Calculated properties

* K4Cd4As2BiSb [I4mm], -2.4% biaxial strain in the (110) plane: DFT-r2SCAN calculated smallest direct gap 0.301 eV
* Ni₄Te₃SO₄ [I4mm, no. 107], spins antiparallel between neighbouring (110) planes: DFT-PBEsol magnetic moment 0.02 μB/atom
* ZrPt₄Au₄ [I4/mmm, no. 139], shear strain of +2.25% between the [100] and [001] directions: PET-OMat-S (machine-learned potential) energy relative to the unstrained cell 1.556 meV/atom, shear stress 1.312 GPa
* MnFe₅CoGe [P2/m, no. 10], biaxially strained by +2% in the (100) plane: DFT-r2SCAN longest distance from Mn to its first shell of neighbours 2.962 Å, strain normal to the (100) plane -0.865 %
* C6H5I2N [P212121], +1% biaxial strain in the (010) plane: HSE06+D3(BJ) calculated band gap 3.79 eV
* Au₃In₂ [Fddd, no. 70]: r²SCAN-L density of states within about 0.2 eV of the Fermi level 0.307 states/eV per atom, energy relative to the P-3m1 structure 41.98 meV/atom
* MoRu₄Al₃ [P4/mmm, no. 123]: DFT-HSE06 elastic constant C33 454.8 GPa, elastic constant C44 120.3 GPa, Poisson's ratio (Hill average) 0.274, longitudinal speed of sound in a polycrystal 6.964 km/s, transverse speed of sound in a polycrystal 3.883 km/s, elastic Debye temperature 541.2 K
* V₅CoSi₂ [P4̄m2, no. 115]: DFT-HSE06 volume 12.1 Å³/atom
* La2Ni4Sb2CN [C2/m], -1.5% uniaxial strain along [010]: DFT-r2SCAN volume 16.5 Å³/atom
* NbCo₄Al [F4̄3m, no. 216]: DFT-HSE06 formation energy 0.28 eV/atom
* CaAgAs [P6₃mc, no. 186]: SevenNet-l3i5 (machine-learned potential) bulk modulus 54 GPa
* Hg₃S₂Se [P6₃mc, no. 186]: DFT (LDA) calculated band gap 0.00 eV
* Zr₄ZnC₂Bi [P6̄m2, no. 187], biaxially strained by +2% in the (101̄0) plane: DFT-PBEsol density of states within about 0.2 eV of the Fermi level 0.573 states/eV per atom, energy relative to the unstrained cell 7.692 meV/atom, mean in-plane stress, positive in tension 3.941 GPa
* V₃Ge [Cmcm, no. 63]: HISS+SOC volume 13.0 Å³/atom [observed: V3Ge (Pm-3n): volume 13.48 Å³/atom (diffraction)]
* TiRhCoPb [R3m, no. 160]: PET-OMat-S (machine-learned potential) bulk modulus 145 GPa
* TaMo₃ [Immm, no. 71], uniaxial strain ε = +1% along [001]: PET-OMAD-S (machine-learned potential) energy relative to the unstrained cell 0.964 meV/atom, uniaxial stress, positive in tension 2.002 GPa
* C4H10Cl2N6O4Zn [P21/c]: MACE-MPA-0 (machine-learned potential) volume 11.8 Å³/atom [observed: volume 10.23 Å³/atom (diffraction)]
* Pd₃Cu₂In₂ [R3̄m, no. 166], biaxially strained by +1% in the (0001) plane: DFT-HSE06 density of states within about 0.2 eV of the Fermi level 0.293 states/eV per atom, energy relative to the unstrained cell 2.413 meV/atom, mean in-plane stress, positive in tension 2.445 GPa
* GaBiS [C2/m, no. 12], biaxially strained by -0.5% in the (100) plane: HSE06+D3 calculated smallest direct gap 0.754 eV, energy relative to the unstrained cell 0.301 meV/atom, mean in-plane stress, positive in tension -0.282 GPa
* NiGeF₄ [C2/c, no. 15], at a pressure of 3 GPa: DFT-r2SCAN largest spin moment on one atom 1.741 μB
* LuNbO₄ [P2/c, no. 13]: DFT-r2SCAN volume 11.8 Å³/atom
* ScPtAuCu [Pmmm]: PET-OMat-S (machine-learned potential) (remark: without LO-TO splitting) highest zone-center phonon 211 cm-1
* CuAu-ordered GaP₀.₅As₀.₅: DFT-r2SCAN lowest optical phonon at the zone centre (negative if imaginary) 100.9 cm⁻¹
* AgHg₂GaS₄ [I4̄2m, no. 121]: DFT (LDA) calculated band gap 0.25 eV